compound & space group & system & method & remark & volume [Å³/atom] & lab value \\
\hline
S2V & P63mc, hexagonal & - & r2SCAN+D3(BJ) & doubtful & 17.6 & - \\
Cu5NiPt2 & I4/mmm, tetragonal & biaxial ε_∥ = -2%, (100) plane & EAM (force field) & - & 11.5 & - \\
Al4CuO8Sc & R3m, rhombohedral & - & GGA-PBEsol & - & 9.8 & - \\
PtSr2Zn & R3m, rhombohedral & - & r²SCAN & - & 33.2 & - \\
AuIRb2 & Cmcm, orthorhombic & - & r²SCAN & - & 43.5 & - \\
Al3As5B2 & Imm2, orthorhombic & - & GGA-PBEsol & - & 18.8 & - \\
BGa2InP4 & R3m, rhombohedral & - & GGA-PBEsol & - & 19.2 & - \\
Hf3TiO8 & C2/m & - & AM05 & - & 11.9 & - \\
3R-MoSe2 & - & - & rev-vdW-DF2 & - & 20.5 & - \\
CdClO2Sb & P21/m, monoclinic & - & SevenNet-0+D3(BJ) (machine-learned potential) & - & 18.2 & - \\
CdTi2 & I4/mmm, tetragonal & - & AM05 & - & 17.5 & volume 18.36 Å³/atom (diffraction) \\
ordered Mg0.25Hg0.5Zn0.25Se & R3m, rhombohedral & uniaxial strain ε = +1.6% along [0001] & SevenNet-0 (machine-learned potential) & - & 28.2 & - \\
Co2W & Fd-3m, cubic & - & LDA & doubtful & 11.4 & - \\
tetragonal SrHfO3 & I4/mcm & +1% biaxial strain in the (001) plane & rMS-RPBEl & - & 14.1 & - \\
BeCN2 & I-4m2, tetragonal & biaxial ε_∥ = +3%, (001) plane & TM & - & 9.8 & - \\
SC16 AsGa & Pa-3, cubic & biaxial ε_∥ = +0.75%, (111) plane & CHGNet 0.3.0+D3(BJ) (machine-learned potential) & - & 20.7 & unstrained AsGa (F-43m): volume 22.59 Å³/atom (diffraction) \\
BaLaTe2 & R-3m, rhombohedral & biaxial ε_∥ = +1%, (0001) plane & r2SCAN+D3(BJ) & - & 38.0 & - \\
SnV & P6/mmm, hexagonal & - & r²SCAN & - & 19.7 & - \\
Ca2Mg2SiGe & Pmc21 & - & GGA-PBEsol & - & 22.5 & - \\
LiMgO4V & Cmcm, orthorhombic & external pressure of 10 GPa & r²SCAN & - & 9.9 & LiMgO4V (Cmcm) at ambient pressure: volume 10.80 Å³/atom (293 K, diffraction) \\
NbO4Sc & C2/m, monoclinic & - & r2SCAN+D3(BJ)-ATM & - & 13.6 & - \\
As2In5N3 & R-3m, rhombohedral & - & r²SCAN & - & 16.5 & - \\
ordered CaSe0.5Te0.5 & P-6m2, hexagonal & - & r²SCAN & - & 36.2 & - \\
CaF6LiZn & P312, trigonal & - & HSE & - & 12.4 & - \\